Computed values

| crystal | space group | case | functional | remark | V/N [Å³/atom] | expt. |
|---|---|---|---|---|---|---|
| In2AlGaSe4 | I-42m | - | rVV10 | - | 26.8 | - |
| GeH2Rb | C2 | - | HSE06 hybrid DFT | - | 25.5 | - |
| Lu5O12ScW | P1 | - | r2SCAN meta-GGA | - | 12.6 | - |
| Ga4LaSc | P6/mmm | - | HSE12+SOC | - | 20.3 | - |
| FLaO | P4/nmm | - | r2SCAN meta-GGA | - | 14.2 | volume = 16.32 Å³/atom (diffraction) |
| Cd6SSeTe4 | P3m1 | - | rVV10 | doubtful | 27.0 | - |
| AsCa2F | Pmmn | - | DFT (PBEsol) | - | 21.8 | - |
| Al2PtYZn | I4mm | - | r2SCAN meta-GGA | - | 18.4 | - |
| Al3As2N | I-4m2 | +4.5% (001) biaxial strain | DFT-LDA | - | 17.8 | - |
| BaO3Os | Pm-3m | under 16 GPa | r2SCAN meta-GGA | - | 12.1 | - |
| AgAl4CuIr2 | C222 | - | r2SCAN-L | - | 14.0 | - |
| BaGe2RhSn | I4mm | - | DFT (PBEsol) | - | 22.4 | - |
| AgAu2ScSi2 | Amm2 | - | DFT (PBEsol) | - | 16.9 | - |
| GeSe4Sn | C2/m | -1.5% (100) biaxial strain | BEEF-vdW | - | 27.2 | - |
| 4H-SZn | - | [11-20] axis strained uniaxially by +2% | PET-MAD-S 1.6 (machine-learned potential) | - | 19.8 | unstrained SZn (4-layer polytype, P63mc): volume = 19.81 Å³/atom (diffraction) |
| α-ThSi2-type Ge2La | - | - | DFT (PBEsol) | - | 23.3 | - |